How well do first-principles methods describe MgIr2 (P63/mmc)?

Volume
- measured: 16.17 Å³/atom (diffraction)
- calculated, revTPSS: 16.03 Å³/atom
- calculated, DFT-PBEsol: 16.02 Å³/atom
- calculated, r2SCAN+rVV10: 16.03 Å³/atom
- calculated, MACE-MPA-0 (machine-learned potential): 16.35 Å³/atom
- calculated, DFT (r2SCAN): 16.16 Å³/atom
- calculated, DFT-PBE: 16.51 Å³/atom

Lattice constant c
- measured: 8.385 Å (diffraction)
- calculated, DFT (r2SCAN): 8.396 Å

Lattice constant a
- measured: 5.169 Å (diffraction)
- calculated, DFT (r2SCAN): 5.164 Å